Simulation summary

In the lab, GeSe2 (P21/c) shows a formation enthalpy of -102 kJ/mol, or -0.353 eV per atom (by combustion calorimetry in fluorine). With r²SCAN+rVV10, we obtain for GeSe2 (Fdd2, no. 43) an E_f of -0.3 eV per atom. With r2SCAN, we obtain for ZrNbCCl (R3m, no. 160) a computed E_gap of 0.0 eV. Calculations on HfZrP (Pnnm) with r2SCAN yield a magnetization M of 0.0 Bohr magnetons per atom. Calculations on Ba3Ga2O6 (I4/mmm, no. 139) (gap: HSE06, wavelength: 589, thickness: 500) with r²SCAN with independent particles and HSE06's gap yield a spread in the absorption edge across light polarizations of 0.40 eV, an abs. coeff. (589 nm) of 0.00 per μm, a photovoltaic efficiency limit for an absorber thickness of 500 nm of 3.7 % and an electronic contribution to the relative permittivity at the independent-particle level of 3.93.